MACE-MPA-0 (machine-learned potential) predicts that tetragonal NbMnGa (I4mm) has a C44 of 70.24 GPa, a Poisson's ratio (Voigt–Reuss–Hill average) of 0.347, a polycrystalline longitudinal sound velocity of 4.861 km s⁻¹, an isotropic aggregate V_S of 2.352 km s⁻¹ and a θ_D from elastic constants of 321.9 K.
HSE06+D3(BJ) predicts that trigonal NbWZr2S8 (P3m1) has a theoretical energy band gap of 0.00 eV.
DFT-PBEsol gives monoclinic calcium dicarbide-II a shortest interatomic distance involving Ca of 2.541 Å.
PET-MAD-S 1.6 (machine-learned potential) gives cubic palladium (Pd) (Fm-3m) a volume of 14.9 Å³ per atom. Experiment gives it a volume of 14.75 Å³/atom (diffraction).
OFR2 predicts that tetragonal AlTi4Mo5 (P4/mmm) (remark: doubtful) has a mean density of states in a window of roughly ±0.2 eV centred on E_F of 1.234 states/eV per atom.
hybrid DFT (HSE06) gives monoclinic Cs8SeSTe2 (P2/m) a volume of 53.8 Å³ per atom.
hybrid DFT (HSE06) gives cubic rubidium hexafluoroscandate (Rb3ScF6) (Fm-3m) a unit-cell parameter a of 9.331 Å, a density ρ of 3.396 g/cm3 and a mean nearest-neighbour distance of 2.341 Å.
DFT-PBEsol gives RuAg2Cu3 (P3m1) (-1.2% biaxial strain in the (0001) plane) a volume of 13.4 Å³ per atom.
DFT-PBEsol gives trigonal Al9Y3N2 (P-3m1) a volume of 18.2 Å³ per atom.
rVV10 predicts that monoclinic C2H12B2N2 (P21/c) has a directional harmonic mean hole mass ⟨1/m_h*⟩⁻¹ of 1.989 m₀.
MACE-MPA-0 (machine-learned potential) gives rhombohedral Pd3AgSn2Sb6 (R-3) a formation energy per atom of -0.22 eV atom⁻¹.
WC predicts that trigonal NbGeC2 (P3m1) has a mean density of states in a window of roughly ±0.4 eV centred on E_F of 0.335 states/eV per atom.
DFT (r2SCAN) gives trigonal Pt7Ge2Si2 (P3m1) (in the unit cell of Ir7Ge2Si2) a mean nearest-neighbour distance of 2.461 Å and a mean first-shell distance at the Pt site of 2.759 Å.
WC gives orthorhombic caesium cyanide (CsCN) (Pmmn) (remark: doubtful) an effective mass of electrons of 1.08 m₀.
rVV10 predicts that C22H12S2 (P21) has an effective mass of electrons of 1.61 m₀.
DFT-PBEsol predicts that Fe6In2SnPb3 (Imm2) (at 9 GPa) (remark: not the ground state) has a near-E_F spin polarization of -43.03 % and a maximum local spin moment of 1.785 μ_B.
DD-r²SCANH predicts that rhombohedral carbonyl sulphide (COS) (R3m) (pressure: 3 GPa) has a theoretical minimum vertical band gap of 7.596 eV.
PET-OMat-S (machine-learned potential) gives tetragonal Tm2PdPtAs2 (P-4m2) a volume of 21.3 Å³ per atom.
DFT-PBEsol gives Ge3Si4C3 (Cm) (+1.5% biaxial strain in the (100) plane) a volume of 14.4 Å³ per atom.
DFT (r2SCAN) gives CsYbO2 (R-3m) a volume of 17.7 Å³ per atom.
DFT (r2SCAN) predicts that trigonal CoAuCu4Sn6 (P-3m1) (pressure: 10 GPa) has a volumetric strain of -8.010 %.
MACE-MPA-0 (machine-learned potential) predicts that cubic Cs2KVI6 (Fm-3m) has a C11 of 18.74 GPa, a C12 of 3.40 GPa and a C44 of -4.91 GPa.
r²SCAN+D3(BJ) gives NbW3S4Se4 (P-6m2) a mean density of states in a window of roughly ±0.4 eV centred on E_F of 0.208 states/eV per atom.
SevenNet-0 (machine-learned potential) gives rhombohedral KGdTe2 (R-3m) a volume of 37.2 Å³ per atom. Measurements on KGdTe2 (R-3m) find a volume of 35.66 Å³/atom (diffraction).
HISS predicts that orthorhombic LuPdAl (Pnma) (uniaxial [001] strain of -1.5%) has a volume of 19.0 Å³ per atom.
rVV10 predicts that C10F22 (P-1) (remark: doubtful) has a directional harmonic mean hole mass ⟨1/m_h*⟩⁻¹ of 4.496 m₀.
r²SCAN+SOC gives NiAs-type AuSn a mean density of states in a window of roughly ±0.2 eV centred on E_F of 0.318 states/eV per atom and an avg. Fermi velocity v_F of 11.33 10⁵ m/s.
DFT-PBEsol gives tetragonal AlCrNi2C (P4/mmm) an isotropic aggregate V_S of 4.066 km s⁻¹ and a θ_D from elastic constants of 614.6 K.
PBEsol+SOC gives tetragonal FePt6Ni (P4/mmm) ((001) biaxial strain, ε = -1%) a magnetic moment of 0.57 μ_B/atom.
rev-vdW-DF2 gives Ru3Ni (Pmm2) (+0.75% biaxial strain in the (001) plane) a mean density of states in a window of roughly ±0.2 eV centred on E_F of 1.040 states/eV per atom, an avg. Fermi velocity v_F of 3.520 10⁵ m/s, a strain energy of 2.461 meV atom⁻¹ and an average in-plane normal stress (+ tensile, − compressive) of 4.139 GPa.
MACE-MPA-0 (machine-learned potential) gives rhombohedral FeCo2Ni2 (R3m) ((0001) biaxial strain, ε = -1.5%) a strain energy of 6.603 meV atom⁻¹ and an average in-plane normal stress (+ tensile, − compressive) of -6.590 GPa.
SevenNet-0 (machine-learned potential) predicts that monoclinic Co5Pd2 (C2/m) has a formation energy per atom of 0.06 eV atom⁻¹.